DFT results

Task: estimate the r²SCAN result for MgMnAu4Zn2 (space group R-3m).
Answer: V/N 16.2 Å³ per atom

Q: What does r²SCAN give for As<sub>2</sub>Bi<sub>2</sub>O<sub>12</sub>Si<sub>3</sub> (space group I2<sub>1</sub>3)?
A: The V/N is 14.2 Å³ per atom.

Task: estimate the HSE06+D3 result for CaSc<sub>2</sub>Se<sub>4</sub> (space group R-3m).
Answer: V/N 23.4 Å³ per atom

Q: What does r²SCAN give for pyrochlore Hf<sub>2</sub>La<sub>2</sub>O<sub>7</sub> (space group Fd-3m)?
A: The V/N is 14.2 Å³ per atom.

Q: What does r²SCAN give for AlNi<sub>2</sub>Pu (space group R-3m)?
A: The V/N is 15.7 Å³ per atom.

Q: What does GGA-PBE give for Cu<sub>4</sub>K<sub>3</sub>Se<sub>4</sub> (space group P2/m)?
A: The V/N is 24.8 Å³ per atom.

Task: estimate the r2SCAN+rVV10 result for Al<sub>2</sub>Ba<sub>3</sub>Si<sub>2</sub> (space group Immm).
Answer: V/N 31.2 Å³ per atom
Measurements on Al2Ba3Si2 (Immm) find a volume of 29.86 Å³/atom (diffraction).

Q: What does BEEF-vdW give for As<sub>2</sub>PPd<sub>6</sub> (space group I4/mmm)?
A: The V/N is 16.6 Å³ per atom.

Q: What does r²SCAN give for P<sub>2</sub>RuTcTh (space group P4/nmm)?
A: The V/N is 16.8 Å³ per atom.

Q: What does GGA-PBE give for BaSiTc (space group P4/nmm)?
A: The V/N is 30.0 Å³ per atom.

Task: estimate the GGA-PBE result for KW2P3 (space group P63/mmc).
Answer: V/N 18.1 Å³ per atom

Task: estimate the r²SCAN result for BiF<sub>6</sub>PbRb (space group P-6).
Answer: V/N 15.6 Å³ per atom

Q: What does r²SCAN give for CaClI (space group P4/nmm)?
A: The V/N is 28.8 Å³ per atom.

Task: estimate the r2SCAN+rVV10 result for Cs2CaMgCl6 (space group P-3m1).
Answer: V/N 29.7 Å³ per atom

Task: estimate the r²SCAN result for TiW<sub>3</sub> (space group Immm).
Answer: V/N 15.8 Å³ per atom

Q: What does r2SCAN+rVV10 give for AsBa<sub>2</sub>NZn (space group P2<sub>1</sub>/m)?
A: The V/N is 25.7 Å³ per atom.

Q: What does r²SCAN give for Ca<sub>18</sub>CrS<sub>19</sub> (space group P-1)?
A: The V/N is 22.8 Å³ per atom.

Q: What does r²SCAN give for CaO<sub>4</sub>Sr (space group C2)?
A: The V/N is 13.5 Å³ per atom.

Task: estimate the HSE06+D3 result for cubic Cu<sub>2</sub>Te.
Answer: V/N 18.3 Å³ per atom

Task: estimate the r2SCAN+D4 result for ClS<sub>3</sub>W (space group P-1).
Answer: V/N 20.9 Å³ per atom

Q: What does r²SCAN give for Ba<sub>2</sub>OSe (space group P4/nmm)?
A: The V/N is 29.6 Å³ per atom.

Q: What does r²SCAN give for spinel MgRh2O4 (space group Fd-3m)?
A: The V/N is 11.2 Å³ per atom.
Experimentally, MgRh2O4 (Fd-3m) has a volume of 11.08 Å³/atom (diffraction).

Task: estimate the r²SCAN result for As<sub>2</sub>O<sub>6</sub>SnSr (space group R-3).
Answer: V/N 14.4 Å³ per atom

Q: What does vdW-DF-cx give for Cl<sub>14</sub>Ge<sub>2</sub>MgPb (space group P-31c)?
A: The V/N is 30.7 Å³ per atom.